Computed values

Task: estimate the PBE result for ordered InP0.75Sb0.25 in Amm2, orthorhombic.
Answer: lowest optical phonon frequency at Γ (imaginary shown as negative) 34.24 cm-1

Q: What does PET-OMAD-S (machine-learned potential) give for PbNb2O6 in R3, rhombohedral (biaxially strained by -1% in the (0001) plane) (remark: doubtful)?
A: The energy relative to the unstrained structure is 1.764 meV atom⁻¹ and the direction-averaged in-plane stress σip (positive for tension) is -2.135 GPa.

Q: What does HSE06 give for Al2O3 in Cmc21?
A: The calculated min. direct gap is 5.995 eV.
As measured, Al2O3 (hR10, R-3c) has a band gap of 8.7 eV (ceramic, >99% purity).

Q: What does PBEsol give for BaSb2O6 in P-31m, trigonal (biaxially strained by -3.6% in the (11-20) plane)?
A: The lattice constant a is 5.232 Å, the cell length c is 5.543 Å, the density ρ is 5.841 g/cm3, the mean distance to the closest neighbouring atom is 2.063 Å, the minimum distance from Ba to its nearest neighbors is 2.623 Å and the longest Ba bond length in the first coordination shell is 2.634 Å.
Experiment gives unstrained BaSb2O6 (P-31m) a = 5.304, c = 5.76 Å (294 K, diffraction).

Q: What does PBEsol give for ordered In0.2Ga0.8As in I-4m2, tetragonal (biaxially strained by -1% in the (110) plane)?
A: The lattice constant a is 4.059 Å, the cell length c is 28.50 Å, the density ρ is 5.433 g/cm3, the mean distance to the closest neighbouring atom is 2.466 Å, the minimum distance from In to its nearest neighbors is 2.590 Å and the longest In bond length in the first coordination shell is 2.590 Å.

Task: estimate the PBE+D3(BJ) result for ordered W0.5Mo0.5Se2 in Pmn21, orthorhombic.
Answer: ΔEf -0.5 eV per atom

Q: What does GFN1-xTB (tight binding) give for InGaAlP3 in Cm?
A: The Debye temperature ΘD from the average sound velocity is 356.2 K.

Task: estimate the PBE result for MnFeCo2Ni4 in Pmm2, orthorhombic (biaxially strained by -0.5% in the (010) plane).
Answer: longest Fe bond length in the first coordination shell 2.518 Å and strain perpendicular to the (010) plane 0.596 %

Task: estimate the PBE result for rock-salt SrO in Fm-3m, cubic.
Answer: volume 18 Å³ per atom
In the lab, SrO (Fm-3m) shows a volume of 14.99 Å³/atom (diffraction).

Q: What does PW91 give for ordered Hf0.25Zr0.25Ti0.5N in Pmmm, orthorhombic (biaxially strained by -0.8% in the (010) plane)?
A: The calculated band gap is 0.0 eV.

Q: What does PBEsol give for Ta3WSi8 in C2, monoclinic?
A: The calculated band gap is 0.0 eV.

Task: estimate the PBEsol result for Cr6CdGe in Pm-3, cubic (remark: without LO-TO splitting).
Answer: ω_max(Γ) 303 cm-1

Q: What does LDA give for Sc2ZrAs2Se2 in Pmmm, orthorhombic (biaxially strained by -1% in the (001) plane)?
A: The lattice constant a is 5.228 Å, the lattice parameter b is 5.241 Å, the cell length c is 5.323 Å, the density ρ is 5.567 g/cm3, the mean distance to the closest neighbouring atom is 2.615 Å and the minimum distance from Sc to its nearest neighbors is 2.614 Å.

Task: estimate the PBE result for Co4FePt3 in I4/mmm, tetragonal (biaxially strained by +1% in the (001) plane).
Answer: DOS at EF 1.203 states/eV per atom, highest spin moment of any atom 2.994 μB and direction-averaged in-plane stress σip (positive for tension) 2.491 GPa

Task: estimate the r2SCAN result for rock-salt CsCl in Fm-3m, cubic.
Answer: melting point 787.8 K
Experimentally, it has a melting point of 918 K (evaluated literature value).

Q: What does WC give for BaSrTi2O6 in P4mm (+3% biaxial strain in the (001) plane) (remark: doubtful)?
A: The hole eff. mass (directional harmonic avg.) is 1.176 m_0.

Task: estimate the PBE+D3(BJ) result for AuAlTeSe in Pmm2, orthorhombic (pressure: 8 GPa).
Answer: volume 21 Å³ per atom

Task: estimate the PBEsol result for Sn3N4 in P31c, trigonal.
Answer: ΔEf 0.2 eV per atom

Task: estimate the PBE result for MgO in Fm-3m, cubic (+3% strain applied along the [111] axis).
Answer: volume 10 Å³ per atom
Experimentally, unstrained MgO (Fm-3m) has a volume of 9.33 Å³/atom (298 K, diffraction).

Q: What does HSE06@PBE give for ordered Mg3Sb1.5As0.5 in R-3m, rhombohedral (pressure: 1 GPa)?
A: The calculated band gap is 0.7 eV.

Task: estimate the PBEsol result for ordered Hg0.5Zn0.5Se0.5Te0.5 in R3m, rhombohedral (biaxially strained by -2% in the (10-10) plane).
Answer: energy relative to the unstrained structure 5.278 meV atom⁻¹ and direction-averaged in-plane stress σip (positive for tension) -1.457 GPa

Task: estimate the PET-OMAD-S (machine-learned potential) result for PdAu4Cu3Sn4 in C2/m, monoclinic (-1.6% strain applied along the [010] axis).
Answer: energy relative to the unstrained structure 1.345 meV atom⁻¹ and applied uniaxial stress (σ > 0 for tension) -1.499 GPa

Q: What does r2SCAN give for Hf2Ti2AlN3 in P63/mmc, hexagonal (biaxially strained by -1% in the (0001) plane)?
A: The volume is 12 Å³ per atom.

Q: What does PBEsol give for TaNb3AsP3 in Cm?
A: The lattice constant a is 11.85 Å, the lattice parameter b is 3.352 Å, the cell length c is 6.685 Å, the density ρ is 8.179 g/cm3, the mean distance to the closest neighbouring atom is 2.523 Å and the angle between the a and c axes of the conventional cell is 106.4 degrees.